Relaxed structures from a DFT study of Ni on In's site in InAs (F-43m); neutral

They can include metastable forms, forms that only their symmetry keeps from distorting, and reference structures, such as a clean host or a free molecule. Many lattices were held, and may come from another functional.

A supercell with the defect (32 As, 31 In and 1 Ni atoms, net moment 3 μB), relaxed in r2SCAN:
64
Lattice="0 12.2627 0 -12.2627 0 0 0 0 12.2627" pbc="T T T"
In -6.131 0 -0.001
Ni 0.001 0 0.001
In -9.249 3.013 0.009
In -6.131 6.131 -0.001
In 0 6.131 -0.001
In -3.013 9.249 0.009
As -10.881 1.381 1.381
As -1.381 10.881 1.381
As -4.591 1.53 1.53
As -7.685 4.577 1.522
As -1.53 4.592 1.529
As -10.733 7.671 1.529
As -4.577 7.685 1.522
As -7.67 10.733 1.529
In -9.249 0.009 3.013
In -12.253 3.013 3.013
In -0.009 9.249 3.013
In -3.013 12.253 3.013
In -6.133 3.062 3.062
In -9.2 6.129 3.062
In -3.062 6.134 3.062
In -6.129 9.2 3.062
As -7.685 1.522 4.577
As -1.53 1.53 4.591
As -10.74 4.577 4.577
As -4.597 4.597 4.597
As -7.665 7.665 4.597
As -1.522 7.685 4.577
As -10.732 10.733 4.591
As -4.577 10.74 4.577
In -6.131 0 6.131
In 0.001 0 6.131
In -9.2 3.062 6.129
In -3.062 3.062 6.133
In -6.131 6.132 6.131
In 0 6.131 6.131
In -9.2 9.201 6.134
In -3.062 9.201 6.129
As -10.733 1.53 7.671
As -4.577 1.522 7.685
As -7.665 4.598 7.665
As -1.522 4.577 7.685
As -10.74 7.685 7.685
As -4.597 7.665 7.665
As -7.685 10.741 7.685
As -1.529 10.733 7.671
In -3.013 0.009 9.25
In -0.01 3.013 9.249
In -6.129 3.062 9.2
In -9.2 6.133 9.2
In -3.062 6.129 9.2
In -12.253 9.249 9.249
In -6.134 9.201 9.2
In -9.249 12.254 9.249
As -7.671 1.53 10.732
As -10.733 4.592 10.732
As -4.577 4.577 10.74
As -7.685 7.685 10.74
As -1.53 7.671 10.732
As -4.591 10.733 10.732
As -1.38 1.381 10.882
As -10.881 10.881 10.882
In -3.013 3.013 12.253
In -9.249 9.249 12.253

A supercell with the defect (108 As, 107 In and 1 Ni atoms, net moment 3 μB), relaxed in r2SCAN:
216
Lattice="0 18.3941 0 -18.3941 0 0 0 0 18.3941" pbc="T T T"
In -12.271 0.001 -0.001
In -6.124 0.001 -0.001
In -15.391 3.003 0.018
In -9.198 3.062 0
In -12.285 6.109 0.004
In -6.111 6.112 0
In 0.001 6.123 -0.001
In -15.332 9.196 0
In -9.196 9.198 0.002
In -3.06 9.198 0
In -12.282 12.283 0
In -6.107 12.287 0.003
In 0.001 12.27 -0.001
In -9.196 15.334 0
In -2.999 15.395 0.013
As -17.019 1.375 1.387
As -1.36 17.034 1.36
As -10.733 1.531 1.532
As -4.588 1.529 1.53
As -13.83 4.564 1.526
As -7.661 4.594 1.531
As -1.529 4.586 1.529
As -16.863 7.661 1.532
As -10.739 7.655 1.527
As -4.594 7.661 1.531
As -13.8 10.733 1.531
As -7.653 10.741 1.526
As -1.532 10.733 1.532
As -16.865 13.806 1.53
As -10.733 13.8 1.531
As -4.56 13.834 1.522
As -13.808 16.865 1.529
As -7.661 16.862 1.532
In -15.385 0.011 3.012
In -18.383 3.009 3.012
In -0.013 15.395 2.999
In -2.999 18.381 2.999
In -9.196 0.001 3.061
In -12.271 3.062 3.062
In -6.124 3.061 3.062
In -15.332 6.123 3.062
In -9.197 6.13 3.062
In -3.061 6.124 3.061
In -12.265 9.197 3.062
In -6.128 9.199 3.061
In 0.001 9.198 3.06
In -15.333 12.27 3.062
In -9.195 12.266 3.061
In -3.061 12.275 3.061
In -12.27 15.333 3.061
In -6.119 15.333 3.061
As -13.828 1.525 4.568
As -7.661 1.53 4.595
As -1.53 1.529 4.588
As -16.869 4.567 4.568
As -10.733 4.595 4.595
As -4.597 4.597 4.597
As -13.8 7.661 4.595
As -7.663 7.665 4.595
As -1.531 7.661 4.594
As -16.864 10.734 4.595
As -10.73 10.731 4.595
As -4.594 10.735 4.593
As -13.797 13.797 4.597
As -7.659 13.801 4.593
As -1.522 13.834 4.56
As -16.865 16.864 4.588
As -10.733 16.864 4.594
As -4.56 16.872 4.56
In -12.282 0.001 6.111
In 0.001 0.001 6.124
In -15.332 3.062 6.124
In -9.197 3.061 6.129
In -3.062 3.061 6.124
In -12.265 6.129 6.13
In -6.13 6.131 6.13
In 0 6.112 6.111
In -15.333 9.197 6.129
In -9.197 9.197 6.13
In -3.061 9.199 6.128
In -12.263 12.264 6.13
In -6.129 12.265 6.129
In -0.003 12.287 6.107
In -15.333 15.332 6.124
In -9.195 15.333 6.128
In -3.061 15.333 6.119
In -6.107 18.391 6.106
As -16.862 1.532 7.663
As -10.739 1.527 7.656
As -4.595 1.53 7.66
As -13.8 4.594 7.662
As -7.664 4.596 7.664
As -1.531 4.594 7.661
As -16.867 7.655 7.656
As -10.731 7.663 7.664
As -4.595 7.665 7.663
As -13.799 10.73 7.664
As -7.663 10.731 7.663
As -1.526 10.741 7.653
As -16.864 13.799 7.661
As -10.73 13.8 7.663
As -4.593 13.801 7.659
As -13.8 16.863 7.661
As -7.653 16.868 7.653
As -1.532 16.862 7.661
In -15.332 0.001 9.198
In -3.061 0.001 9.196
In -12.266 3.061 9.198
In -6.129 3.061 9.197
In 0 3.062 9.198
In -15.334 6.128 9.198
In -9.198 6.129 9.198
In -3.062 6.13 9.197
In -12.265 9.197 9.198
In -6.129 9.198 9.197
In -0.003 9.198 9.196
In -15.333 12.265 9.197
In -9.197 12.265 9.197
In -3.061 12.266 9.195
In -12.265 15.333 9.197
In -6.128 15.333 9.195
In 0 15.333 9.196
In -9.196 18.392 9.196
As -13.801 1.53 10.736
As -7.656 1.527 10.739
As -1.532 1.531 10.733
As -16.864 4.593 10.736
As -10.731 4.595 10.731
As -4.595 4.594 10.733
As -13.799 7.663 10.731
As -7.664 7.663 10.731
As -1.527 7.655 10.74
As -16.867 10.738 10.739
As -10.731 10.731 10.731
As -4.595 10.731 10.73
As -13.8 13.799 10.733
As -7.663 13.8 10.73
As -1.531 13.8 10.733
As -16.863 16.862 10.733
As -10.739 16.868 10.739
As -4.594 16.864 10.733
In -6.111 0.001 12.282
In 0.001 0.001 12.271
In -15.335 3.059 12.274
In -9.198 3.061 12.266
In -3.062 3.062 12.271
In -12.265 6.129 12.265
In -6.13 6.129 12.265
In -0.004 6.109 12.285
In -15.334 9.196 12.266
In -9.198 9.197 12.265
In -3.062 9.197 12.265
In -12.265 12.264 12.265
In -6.13 12.264 12.263
In 0 12.283 12.282
In -15.332 15.332 12.271
In -9.197 15.333 12.265
In -3.061 15.333 12.271
In -12.285 18.39 12.285
As -16.867 1.528 13.812
As -10.736 1.53 13.801
As -4.568 1.526 13.828
As -13.798 4.596 13.798
As -7.663 4.595 13.8
As -1.526 4.564 13.83
As -16.864 7.658 13.801
As -10.731 7.663 13.799
As -4.595 7.661 13.8
As -13.8 10.732 13.8
As -7.664 10.73 13.799
As -1.531 10.733 13.8
As -16.868 13.826 13.827
As -10.733 13.799 13.8
As -4.597 13.797 13.798
As -13.83 16.868 13.83
As -7.661 16.863 13.8
As -1.529 16.865 13.808
In -9.198 0.001 15.332
In -12.273 3.059 15.335
In -6.124 3.062 15.332
In -15.335 6.121 15.335
In -9.198 6.128 15.334
In -3.062 6.123 15.332
In -12.266 9.196 15.334
In -6.129 9.197 15.333
In 0.001 9.196 15.332
In -15.332 12.27 15.332
In -9.197 12.265 15.333
In -3.062 12.27 15.333
In -12.271 15.332 15.332
In -6.124 15.332 15.333
In -3.012 0.011 15.385
In -0.019 3.003 15.391
In -18.383 15.382 15.385
In -15.391 18.376 15.391
As -13.812 1.528 16.866
As -7.663 1.532 16.862
As -16.866 4.582 16.867
As -10.736 4.593 16.864
As -4.568 4.567 16.869
As -13.801 7.658 16.864
As -7.656 7.655 16.867
As -1.532 7.661 16.863
As -16.862 10.731 16.862
As -10.739 10.738 16.867
As -4.595 10.734 16.864
As -13.827 13.826 16.868
As -7.661 13.799 16.864
As -1.53 13.807 16.865
As -10.733 16.862 16.863
As -4.588 16.864 16.865
As -1.387 1.375 17.019
As -17.018 17.007 17.018
Ni -18.379 0.014 18.379
In -3.012 3.009 18.384
In -15.385 15.382 18.383

A supercell with the defect (32 As, 31 In and 1 Ni atoms, net moment 3 μB), relaxed in HSE06 with r2SCAN's correction to the forces for the k-mesh:
64
Lattice="0 12.2189 0 -12.2189 0 0 0 0 12.2189" pbc="T T T"
Ni -12.19 0.021 0.034
In -6.113 0 0.001
In -9.191 3.029 0.006
In 0.001 6.106 0.001
In -3.017 9.202 0.015
As -1.406 10.812 1.39
As -10.767 1.458 1.451
As -4.57 1.52 1.524
As -7.642 4.577 1.523
As -1.528 4.575 1.521
As -10.698 7.649 1.524
As -4.568 7.652 1.52
As -7.646 10.692 1.521
In -6.104 3.049 3.045
In -0.006 3.027 3.029
In -9.171 6.116 3.045
In -3.056 6.108 3.049
In -6.113 9.165 3.048
In -0.032 9.21 3
In -9.196 12.217 3.027
In -3.01 12.187 3.001
As -7.642 1.526 4.569
As -1.531 1.518 4.573
As -10.693 4.577 4.57
As -4.579 4.581 4.583
As -7.638 7.64 4.582
As -1.52 7.652 4.566
As -10.701 10.688 4.572
As -4.567 10.699 4.566
In -12.218 0.001 6.105
In -3.052 3.047 6.111
In -9.168 3.051 6.108
In -6.111 6.108 6.108
In -0.004 6.11 6.113
In -9.172 9.169 6.109
In -3.058 9.162 6.107
In -6.107 12.216 6.113
As -10.691 1.528 7.636
As -7.635 4.583 7.639
As -4.581 7.637 7.642
As -1.524 10.696 7.637
As -4.562 1.52 7.657
As -1.516 4.564 7.653
As -10.697 7.655 7.654
As -7.654 10.703 7.652
In -3.014 0.003 9.206
In -6.11 3.049 9.169
In -0.015 3.001 9.207
In -9.169 6.11 9.169
In -3.056 6.098 9.168
In -6.12 9.164 9.168
In -0.001 9.2 9.202
In -9.216 12.204 9.206
As -7.645 1.524 10.691
As -10.695 4.575 10.69
As -4.56 4.557 10.705
As -1.527 7.641 10.695
As -7.66 7.659 10.704
As -4.577 10.692 10.695
As -1.383 1.382 10.809
As -10.835 10.828 10.801
In -2.998 2.987 12.196
In -6.107 6.111 12.211
In -9.231 9.22 12.195

A supercell with the defect (32 As, 31 In and 1 Ni atoms, net moment 3 μB), relaxed in PBEsol with r2SCAN's correction to the forces for the k-mesh:
64
Lattice="0 12.2452 0 -12.2452 0 0 0 0 12.2452" pbc="T T T"
In -9.248 2.998 0.02
In -6.122 6.124 0.001
In -0.001 6.121 0.001
In -3.004 9.242 0.006
In -6.124 12.243 0.001
Ni -0.008 12.237 0.009
As -10.895 1.35 1.355
As -1.359 10.886 1.36
As -4.582 1.531 1.522
As -7.677 4.569 1.516
As -1.526 4.583 1.526
As -10.713 7.663 1.522
As -4.566 7.679 1.517
As -7.663 10.719 1.527
In -9.244 0.021 3
In -12.225 3.002 2.999
In -0.006 9.241 3.004
In -3.004 12.239 3.004
In -6.126 3.058 3.057
In -9.187 6.12 3.058
In -3.056 6.125 3.056
In -6.121 9.189 3.057
As -7.675 1.522 4.57
As -1.522 1.531 4.582
As -10.724 4.57 4.57
As -4.589 4.592 4.589
As -7.653 7.656 4.59
As -1.517 7.679 4.567
As -10.713 10.722 4.582
As -4.567 10.728 4.567
In -6.123 0 6.123
In -9.19 3.055 6.124
In -3.058 3.057 6.126
In -6.123 6.121 6.122
In -0.001 6.123 6.122
In -9.187 9.187 6.126
In -3.057 9.189 6.121
In -0.001 12.243 6.123
As -10.721 1.525 7.666
As -4.57 1.521 7.676
As -7.654 4.591 7.655
As -1.517 4.568 7.677
As -10.724 7.675 7.676
As -4.59 7.656 7.652
As -7.678 10.729 7.678
As -1.526 10.718 7.663
In -2.998 0.02 9.244
In -0.02 2.997 9.248
In -6.124 3.055 9.19
In -9.19 6.121 9.19
In -3.058 6.12 9.187
In -12.225 9.246 9.244
In -6.126 9.188 9.187
In -9.249 12.227 9.249
As -7.666 1.525 10.721
As -10.72 4.579 10.72
As -4.57 4.57 10.724
As -7.676 7.676 10.724
As -1.523 7.663 10.713
As -4.581 10.722 10.713
As -1.355 1.35 10.896
As -10.896 10.89 10.896
In -3 3.002 12.225
In -9.244 9.246 12.225
